Sr$_2$ZnWO$_6$ [P2$_1$/c]; LDA; computed bandgap 3.0 eV
Zn$_2$SnGeO$_6$ [C2/m], +1% uniaxial strain along [001]; PBE; computed bandgap 1.5 eV
PtPdGeSi [P2$_1$/m], -0.5% biaxial strain in the (100) plane; PBEsol; computed bandgap 0.0 eV
orthorhombic perovskite MgGeO$_3$, -3% uniaxial strain along [001]; PBEsol; computed bandgap 3.3 eV [experiment: unstrained MgGeO3 (Pbca): optical gap 5.68 eV (polycrystal, 295 K, diffuse reflectance)]
InAuSb$_2$ [R3m]; HSEsol; computed bandgap 0.0 eV
GaAlO$_3$ [R32], -1% biaxial strain in the (0001) plane; PBE; computed bandgap 4.2 eV [experiment: GaAlO3 (alloy, R-3c): band gap 6.45 eV (film, XPS energy-loss onset)]
B1 ScN; HSE06 (remark: doubtful: the step to a band edge, which was taken from another method's bands, may not hold here); computed bandgap 0.9 eV [experiment: band gap 0.9 eV]
CsO$_3$Cl [R3m]; GLLB-SC; computed bandgap 8.3 eV
InScN2 [P-4m2]; GW (G0W0@PBE); computed bandgap 2.1 eV
beta-CuCl; PBEsol; computed bandgap 0.6 eV [experiment: CuCl (phase not stated): band gap 3.4 eV (4.2 K, direct)]
Cu2Te [Cmcm]; r2SCAN; computed bandgap 0.0 eV [experiment: Cu2Te (hexagonal): band gap 1.1 eV (300 K, direct, uncertain)]
PdPtGe2 [Pmn21], on the lattice of PdNiGe2; PBE; computed bandgap 0.0 eV
Mg$_3$ZnO$_4$ [C2/m], -3.6% biaxial strain in the (001) plane, other dimensions held; r2SCAN; computed bandgap 4.6 eV
CdZnAl$_4$O$_8$ [Cm]; PBEsol; computed bandgap 2.0 eV
Th2CeO6 [Immm]; r2SCAN; computed bandgap 2.2 eV
Ba$_3$Al$_2$TiO$_8$ [Cm], +1% biaxial strain in the (001) plane; WC; computed bandgap 2.4 eV